{"compound": "InP (indium(III) phosphide)", "space_group": "R-3m, no. 166", "method": "PET-MAD-S 1.6+D3(BJ) (machine-learned potential)", "atomic volume [A^3/atom]": 25.4, "measured": "InP (F-43m): volume 25.41 Å³/atom (diffraction)"}
{"compound": "ordered In0.5Ga1.5NAs", "space_group": "Pm, no. 6", "system": "-0.5% strain applied along the [010] axis", "method": "MACE-MPA-0 (machine-learned potential)", "atomic volume [A^3/atom]": 18.3}
{"compound": "ordered In0.5Ga0.5AlO3", "space_group": "R3, no. 146", "method": "RPBE", "calculated energy band gap [eV]": 2.86}
{"compound": "BeZn3S4", "space_group": "P3m1, no. 156", "system": "biaxial ε∥ = +1%, (11-20) plane", "method": "PBE0@PBE", "calculated energy band gap [eV]": 4.41}
{"compound": "ordered Ba0.25Sr0.25Ca0.5TiO3", "space_group": "I4/mmm, no. 139", "system": "biaxial ε∥ = +3%, (001) plane", "method": "GGA-PBE", "effective mass of electrons [m₀]": 0.63}
{"compound": "TlAlH4", "space_group": "I4/mcm, no. 140", "method": "HSE", "calculated smallest direct gap [eV]": 0.619}
{"compound": "gamma-TaNO", "method": "rSCAN", "calculated energy band gap [eV]": 2.61, "measured": "optical gap 2.15 eV (roughly, at an unstated temperature)"}
{"compound": "Al4AsP3", "space_group": "P-43m", "method": "GGA-PBE", "formation energy from the elements [eV/atom]": -0.59}
{"compound": "In3PSb2", "space_group": "I-4m2", "system": "+1% biaxial strain in the (001) plane", "method": "PET-MAD-S 1.6 (machine-learned potential)", "lowest optical phonon frequency at Γ (imaginary shown as negative) [cm^-1]": 42.41}
{"compound": "NbMo3S4Se4", "space_group": "P3m1, no. 156", "method": "GFN1-xTB (tight binding)", "remark": "doubtful: it relaxed to a cell whose proportions differ from the given one's by over 8%", "calculated energy band gap [eV]": 0.00}
{"compound": "WAsI", "space_group": "Pm", "system": "-1.5% biaxial strain in the (001) plane", "method": "r²SCAN+D3(BJ)", "a [angstrom]": 6.148, "lattice constant b [angstrom]": 3.378, "cell parameter along the c axis [angstrom]": 13.30, "ρ_calc [g cm⁻³]": 9.278, "mean nearest-neighbour (NN) spacing [angstrom]": 2.631, "shortest I–neighbor distance in the first coordination shell [angstrom]": 2.709}
{"compound": "HfSn3Se8", "space_group": "P-4m2, no. 115", "method": "GGA-PBE", "remark": "doubtful: it includes the strain energy of another functional's geometry", "formation energy from the elements [eV/atom]": -0.36}
{"compound": "ordered Sn0.5Ge0.5", "space_group": "F-43m, no. 216", "method": "GFN1-xTB (tight binding)", "VRH shear modulus G [GPa]": 22.37, "E_Hill [GPa]": 60.20, "energy difference ΔE with respect to the C2/m phase [meV per atom]": 251.8}
{"compound": "ZrTi5N4O6", "space_group": "Cm", "system": "+1% biaxial strain in the (001) plane, other dimensions held", "method": "MACE-MPA-0+D3(BJ) (machine-learned potential)", "total energy per atom referenced to zero strain [meV per atom]": 2.918, "mean in-plane stress σ∥ (positive = tensile) [GPa]": 3.796}
{"compound": "wurtzite indium(III) antimonide", "space_group": "P63mc, no. 186", "method": "PBEsol0", "calculated energy band gap [eV]": 0.62, "measured": "InSb (sphalerite, F-43m): band gap 0.17 eV (300 K, direct)"}
{"compound": "ordered AlP0.25As0.375Sb0.375", "space_group": "P3m1, no. 156", "method": "HSE06@PBE", "calculated smallest direct gap [eV]": 0.835}